| compound | symmetry | case | functional | remark | result | observed |
|---|---|---|---|---|---|---|
| orthorhombic ScGaAl2N4 | No. 65 | - | DFT-HSE06 | - | volume 9.3 Å³/atom | - |
| trigonal CdIr2Sn2 | No. 164 | - | HISS | - | theoretical band gap 0.00 eV | - |
| rhombohedral Mo3C2 | No. 167 | - | DFT-PBEsol | - | energy of formation -0.15 eV/atom | Mo3C2 (phase not stated): formation enthalpy -0.133 eV/atom |
| SrSnZnSb2 | Cmc21 | on the lattice of BaSnZnSb2 | DFT-r2SCAN | - | lowest optical phonon at the zone centre (negative if imaginary) 38.33 cm⁻¹ | - |
| hexagonal Hf6PtAl2 | No. 189 | - | DFT-PBEsol | - | lowest optical phonon at the zone centre (negative if imaginary) 82.30 cm⁻¹ | - |
| rhombohedral Ba2IrCu | No. 160 | at a pressure of 0.5 GPa | DFT-PBEsol | - | volume 32.6 Å³/atom | - |
| Mg3CdSe4 | P-43m | - | PET-OMAD-S (machine-learned potential) | - | bulk modulus 47 GPa | - |
| Te2Se | R3m | -1.2% biaxial strain in the (0001) plane | r2SCAN+rVV10 | - | energy relative to the unstrained cell 2.332 meV/atom; mean in-plane stress, positive in tension -0.988 GPa | - |
| VPt | P4/mmm | +2% biaxial strain in the (001) plane | MEAM (force field) | - | lowest optical phonon at the zone centre (negative if imaginary) 311.5 cm⁻¹ | - |
| rhombohedral B2AsSb | No. 160 | - | DFT-PBEsol | - | lowest optical phonon at the zone centre (negative if imaginary) 80.81 cm⁻¹ | - |
| InGa4Sb2P3 | Cm | - | DFT-PBEsol | - | energy of formation -0.22 eV/atom | - |
| Ca2GeO4 | Ama2 | - | DFT-r2SCAN | - | hole mass (harmonic mean over directions) 1.208 m_e | - |
| trigonal Sr2CaSe3 | No. 164 | - | WC | - | energy of formation -2.20 eV/atom | - |
| rhombohedral Hf2TiC2 | No. 166 | - | PET-OMAD-S (machine-learned potential) | - | bulk modulus 160 GPa | - |
| orthorhombic InGaPSb | No. 31 | - | DFT-PBEsol | metallic, and in good metals electrons carry most of the heat; the lattice part leaves out scattering by electrons, so may be too high | lowest optical phonon at the zone centre (negative if imaginary) 27.90 cm⁻¹; mean lattice thermal conductivity at 300 K 9.246 W/(m K); mean lattice thermal conductivity at 300 K with a single isotope of each element 9.318 W/(m K) | - |
| rhombohedral Ge3InGaTe6 | No. 160 | - | rVV10 | without LO-TO splitting | top optical phonon 178 cm-1 | - |
| cubic Ti3Rh | No. 223 | in the unit cell of Ti3Au | r2SCAN+D3(BJ)-ATM | - | theoretical band gap 0.00 eV | - |
| CoIn2Cu | P4/mmm | - | DFT-PBEsol | not the ground state | lowest optical phonon at the zone centre (negative if imaginary) 102.4 cm⁻¹ | - |
| hexagonal Zr2TiMnAl3 | No. 183 | - | DFT-PBEsol | - | density of states within about 0.4 eV of the Fermi level 0.769 states/eV per atom; spin polarisation near the Fermi level 13.02 %; shear modulus (Hill average) 75.08 GPa; Young's modulus (Hill average) 181.4 GPa; elastic constant C11 194.8 GPa; elastic constant C12 49.74 GPa | - |
| triclinic RbCdYBr5Cl | No. 1 | uniaxial strain ε = +2% along [001] | DFT-PBEsol | - | static permittivity 7.4 | - |
| trigonal GeVAsO6 | No. 149 | - | r2SCAN+rVV10 | - | energy of formation -1.68 eV/atom | - |
| Cr3Si-type Nb3Rh | - | - | DFT-PBEsol | - | Poisson's ratio (Hill average) 0.315; longitudinal speed of sound in a polycrystal 6.008 km/s; transverse speed of sound in a polycrystal 3.121 km/s; elastic Debye temperature 407.4 K | - |
| trigonal ZrSSe | No. 156 | (0001)-plane biaxial strain: +2% | PET-MAD-S 1.6+D3(BJ) (machine-learned potential) | - | energy relative to the unstrained cell 8.934 meV/atom; mean in-plane stress, positive in tension 2.881 GPa | - |
| hexagonal Cd4Pt2InAl | No. 187 | - | DFT-r2SCAN | - | volume 19.4 Å³/atom | - |
| BaFeZnF6 | P312 | - | PBEsol+DMFT | - | largest lasting moment of a d shell in the paramagnet 3.923 μB; largest instantaneous moment of a d shell 3.933 μB | - |
| CdSiBi2 | I-42d | +2% uniaxial strain along [100] | DFT-r2SCAN | - | volume 33.8 Å³/atom | - |
| orthorhombic Hf3NbN4 | No. 47 | - | DFT-PBEsol | - | volume 11.2 Å³/atom | - |
| Li2O | P42/mnm | - | DFT-r2SCAN | - | volume 9.4 Å³/atom | Li2O (Fm-3m): volume 8.18 Å³/atom (diffraction) |
| CoNiGe2Si2 | R-3m | - | PET-OMat-S (machine-learned potential) | without LO-TO splitting | top optical phonon 308 cm-1 | - |
| orthorhombic Ca2SnSe4 | No. 55 | - | DFT-PBEsol | - | volume 25.5 Å³/atom | - |
| trigonal Ti5MoN6 | No. 164 | - | SevenNet-l3i5 (machine-learned potential) | - | energy of formation -1.49 eV/atom | - |
| monoclinic VPt2Ni2 | No. 12 | - | DFT-r2SCAN | - | mean distance from the V site to its 12 nearest neighbours 2.623 Å | - |